| Formula | Symmetry | System | Method | Remark | Maximum zone-center phonon frequency (no LO-TO splitting) [cm⁻¹] | observed |
|---|---|---|---|---|---|---|
| diindium trioxide | Pbcn, orthorhombic | +3% (010) biaxial strain, out-of-plane dimension fixed | PBE0-1/3 | without LO-TO splitting | 587 | unstrained In2O3 (cubic bixbyite, Ia-3): highest zone-centre phonon = 628 cm⁻¹ (powder, 300 K, Raman scattering) |
| CaZn3In | I4mm | - | DFT-PBEsol | without LO-TO splitting | 189 | - |
| Cd2Zn2SeS3 | C2, monoclinic | in the Mg2Zn2SeS3 lattice | DFT-PBEsol | without LO-TO splitting | 335 | - |
| Mo3S2Se4 | P-3m1 | - | r2SCAN+rVV10 | without LO-TO splitting | 392 | - |
| Sc3RhNi2 | P4/mmm | - | MACE-MPA-0 (machine-learned potential) | without LO-TO splitting | 225 | - |
| Pd-Cu-Zn compound PdCuZn | I4mm, tetragonal | - | DFT-PBEsol | without LO-TO splitting | 211 | - |
| B-divanadium pentoxide | - | +1.5% [001]/[010] shear strain | DFT-PBEsol | without LO-TO splitting | 945 | unstrained V2O5 (layered V2O5 (PDF 41-1426), Pmmn): highest zone-centre phonon = 996 cm⁻¹ (powder, operando Raman spectroscopy) |
| sodium indate | P63/mmc, hexagonal | in the NaYO2 lattice | DFT-r2SCAN | without LO-TO splitting | 467 | - |
| Ta-Cu compound Ta3Cu | P4/mmm, tetragonal | - | DFT-r2SCAN | without LO-TO splitting | 181 | - |
| K2Mg2PBi | P4mm, tetragonal | - | DFT-r2SCAN | without LO-TO splitting | 298 | - |
| 3R-molybdenum(IV) telluride | R3m, rhombohedral | - | r2SCAN+rVV10 | without LO-TO splitting | 289 | MoTe2 (P63/mmc): highest zone-centre phonon = 290 cm⁻¹ (micro-Raman) |
| Ti-Zr compound TiZr2 | P6/mmm, hexagonal | - | DFT-HSE06 | without LO-TO splitting | 195 | - |
| Mg3Cd3Se5Te | P3m1, trigonal | -0.8% strain applied along the [0001] axis | MACE-MPA-0 (machine-learned potential) | without LO-TO splitting | 286 | - |
| Sc2CF2 | R-3m, rhombohedral | under biaxial strain of +1.5% in the (0001) plane | r2SCAN+D3(BJ) | without LO-TO splitting | 666 | - |
| Ti3AlC | Pm-3m | +2.25% uniaxial strain along [110], other dimensions held | DFT-r2SCAN | without LO-TO splitting | 689 | - |
| alpha-molybdenum monoboride | - | under biaxial strain of +1.6% in the (100) plane | MACE-MPA-0 (machine-learned potential) | without LO-TO splitting | 646 | - |
| strontium hexafluorogermanate | Fm-3m, cubic | - | DFT-PBEsol | without LO-TO splitting | 635 | - |
| Ta-Pd compound Ta5Pd2 | I4/mmm, tetragonal | under biaxial strain of +2.4% in the (001) plane | EAM (force field) | without LO-TO splitting | 155 | - |
| tetragonal CHN | - | pressure: 1.5 GPa | rVV10 | without LO-TO splitting | 3104 | - |
| CsRbK2ZnSb2 | R3m, rhombohedral | in the CsRbK2ZnAs2 lattice | PET-OMat-S (machine-learned potential) | without LO-TO splitting | 308 | - |
| CsHO | Cmc21 | on the lattice of FrHO | DFT-r2SCAN | without LO-TO splitting | 3689 | - |
| Nb2Ti2GeSi | P4mm, tetragonal | - | DFT-r2SCAN | without LO-TO splitting | 403 | - |
| Cs2LaBiS4 (cesium lanthanum bismuth sulfide) | P2/m, monoclinic | in the Rb2LaBiS4 lattice | DFT-PBEsol | without LO-TO splitting | 265 | - |
| Rb5NaO2Te | P4/mmm, tetragonal | - | HISS | without LO-TO splitting | 440 | - |